Benchmark for C6H16Cl2N12O (Cmc21)

### Volume
| source | value | notes |
|---|---|---|
| lab | 9.78 Å³/atom | 210 K, diffraction |
| r2SCAN+D4 | 9.38 Å³/atom | calculated |
| r2SCAN+rVV10 | 9.24 Å³/atom | calculated |